{"compound": "AlBAs2", "space_group": "R3m", "method": "DFT (r2SCAN)", "density [g/cm³]": 4.276, "mean distance to the nearest neighbour [Å]": 2.198, "lattice constant a [Å]": 3.695, "lattice constant c [Å]": 36.97, "mean distance from the Al site to its 4 nearest neighbours [Å]": 2.375}
{"compound": "CuFeBr2I2", "space_group": "P1", "method": "DFT (LDA)", "net moment [μB/atom]": 0.0}
{"compound": "LiNbO3 (lithium niobate)", "space_group": "P4mm", "method": "hybrid DFT (HSE06)", "density [g/cm³]": 3.945, "mean distance to the nearest neighbour [Å]": 1.910, "lattice constant a [Å]": 3.885, "lattice constant c [Å]": 4.123, "mean distance from the Li site to its 8 nearest neighbours [Å]": 2.511, "measured": "LiNbO3 (point group 3m, R3c): density = 4.7 g/cm³ (single crystal)"}
{"compound": "Ag2GaBSe4", "space_group": "Ama2", "method": "DFT (LDA)", "remark": "doubtful: it includes the strain energy of another functional's geometry", "energy of formation [eV/atom]": -0.2}
{"compound": "Zn2SnTe4", "space_group": "I-42m", "method": "DFT (r2SCAN)", "volume [Å³/atom]": 32}
{"compound": "CoNi3Al4", "space_group": "P4/mmm", "method": "hybrid DFT (HSE06)", "lowest optical phonon at the zone centre (negative if imaginary) [cm⁻¹]": 159.0}
{"compound": "CaPdSb", "space_group": "P63/mmc", "system": "on the lattice of SrPdSb", "method": "hybrid DFT (HSE06)", "density of states within about 0.2 eV of the Fermi level [states/eV per atom]": 0.491}
{"compound": "Ca2RuO4", "space_group": "I4/mmm", "method": "DFT (r2SCAN)", "energy of formation [eV/atom]": -2.3}
{"compound": "CO2 (carbon dioxide)", "space_group": "Pbcn", "system": "at 1 GPa", "method": "r²SCAN+D3(BJ)", "mean electron mass [m_e]": 0.72}
{"compound": "thortveitite-type scandium disilicate", "method": "hybrid DFT (HSE06)", "mean electron mass [m_e]": 1.78}
{"compound": "Ni2ZnSi2", "space_group": "C2/m", "method": "DFT-PBEsol", "volume [Å³/atom]": 13}
{"compound": "Y4Te3S4", "space_group": "C2/m", "method": "PET-OMat-S (machine-learned potential)", "energy of formation [eV/atom]": -1.7}
{"compound": "Au2InSn", "space_group": "P4/mmm", "method": "DFT-PBEsol", "volume [Å³/atom]": 21}
{"compound": "In2AlP3", "space_group": "C2/m", "system": "+1.5% biaxial strain in the (001) plane", "method": "DFT (r2SCAN)", "lattice constant a [Å]": 6.211, "lattice constant b [Å]": 4.553, "lattice constant c [Å]": 8.599, "density [g/cm³]": 4.817, "mean distance to the nearest neighbour [Å]": 2.517, "shortest distance from P to its first shell of neighbours [Å]": 2.272}
{"compound": "WGe2 (tungsten digermanide)", "space_group": "I4/mmm", "system": "+3.6% biaxial strain in the (001) plane", "method": "PET-MAD-S 1.6 (machine-learned potential)", "energy relative to the unstrained cell [meV/atom]": 43.44, "mean in-plane stress, positive in tension [GPa]": 11.94}
{"compound": "In2SeS", "space_group": "P21/m", "method": "HSE06+D3(BJ)", "calculated smallest direct gap [eV]": 1.398, "hole mass (harmonic mean over directions) [m_e]": 0.322}
{"compound": "Ag2Li2TiS4", "space_group": "I-42m", "system": "+1% uniaxial strain along [001]", "method": "DFT-PBEsol", "calculated smallest direct gap [eV]": 2.013}
{"compound": "Pb3Cd2S3Te2", "space_group": "R3m", "system": "-1.5% uniaxial strain along [1-100]", "method": "PET-MAD-S 1.6 (machine-learned potential)", "volume [Å³/atom]": 27}
{"compound": "MgCdCoAs2O8", "space_group": "P1", "method": "DFT (r2SCAN)", "remark": "doubtful", "hole mass (harmonic mean over directions) [m_e]": 5.253}
{"compound": "Mn5B2Ga", "space_group": "I4/mcm", "method": "DFT-PBEsol", "density [g/cm³]": 7.646, "mean distance to the nearest neighbour [Å]": 2.144, "lattice constant a [Å]": 5.571, "lattice constant c [Å]": 10.25, "mean distance from the Ga site to its 10 nearest neighbours [Å]": 2.445}
{"compound": "semseyite (Pb9Sb8S21)", "system": "+3.38% shear strain between [100] and [010]", "method": "hybrid DFT (HSE06)", "mean distance to the nearest neighbour [Å]": 2.536, "shortest distance from S to its first shell of neighbours [Å]": 2.394, "longest distance from S to its first shell of neighbours [Å]": 3.309}
{"compound": "Ba2MnZn2As2O2", "space_group": "I4/mmm", "system": "spins alternating (101) planes", "method": "N12", "density of states within about 0.4 eV of the Fermi level [states/eV per atom]": 0.321, "largest spin moment on one atom [μB]": 3.900}
{"compound": "CsCl-type RhMn", "method": "DFT-PBEsol", "remark": "not the ground state; doubtful: the cell's symmetry or starting geometry may have kept it from a lower structure", "volume [Å³/atom]": 13, "measured": "volume = 14.20 Å³/atom (diffraction)"}
{"compound": "Ta6WPd", "space_group": "I4/mmm", "method": "hybrid DFT (HSE06)", "lowest optical phonon at the zone centre (negative if imaginary) [cm⁻¹]": 115.6}